Simulation summary

formula	space group	system	functional	remark	work function Φ [eV]	expt.
delta′-NbN	#194	(112̄0) face, slab thickness = 7.5 Å	PBE	-	3.9	NbN (phase not stated): work function = 3.92 eV
Co	Fm-3m	(001) surface, 19.4 Å film	PBEsol	-	4.8	Co (fcc, Fm-3m): work function = 5 eV
Fe1 Se1	#129	ultrathin sheet, 1 ML	LDA	doubtful	4.4	Fe1 Se1 (P4/nmm): work function = 5.05 eV (on the (001) face, by laser photoemission, on a cleaved crystal)
Pt2 Se3 Te3 Zr1	-	point defect Sb_Se (next to 2 Pt and 1 Zr) in a sheet, x_Sb = 16.7%	PBEsol	doubtful	4.7	-
FeB-type HfSi	-	(010) face, slab thickness = 5.6 Å	rev-vdW-DF2	-	4.1	-
Ba4 Cd1 Hg1 Sn2	#166	(101̄0) face, slab thickness = 5.2 Å	HSE06+D3(BJ)-ATM	-	2.3	-
NbP	I41md	(110) surface, 8.3 Å film	PBE	-	3.9	-
Cr3 Te1	#225	(110) face, slab thickness = 6.3 Å	LDA	doubtful	4.7	-
4Hb-TaSe₂	#194	ultrathin sheet, 5 layers thick	r2SCAN	-	4.8	-
rock-salt HfN	#225	(110) face, slab thickness = 4.8 Å	PBE	-	3.6	HfN (Fm-3m): work function = 3.7 eV
hcp Ru	-	(101̄0) face, slab thickness = 14.0 Å	r2SCAN	-	4.8	work function = 4.6 eV (single crystal, (10-10) face, recommended from several methods)
CdI2-type VTe₂	-	ultrathin sheet, 2 layers thick	PBE+D3(BJ)	-	4.6	VTe2 (P-3m1): work function = 4.7 eV (film, 1 layer, (001) face, 300 K, synchrotron photoemission)
Ge2 Ir1 Ni1	#31	(100) face, slab thickness = 5.4 Å	PBEsol	-	4.8	-
rutile WO₂	#136	(001) face, slab thickness = 6.7 Å	PBEsol	-	4.0	WO2 (P21/c): work function = 4.95 eV
tetragonal LaC2	I4/mmm	(001) surface, 16.3 Å film	r2SCAN+D3(BJ)	-	4.0	-
C1 Hf1 N2 Ti2	#139	(110) face, slab thickness = 8.9 Å	r2SCAN	-	3.0	-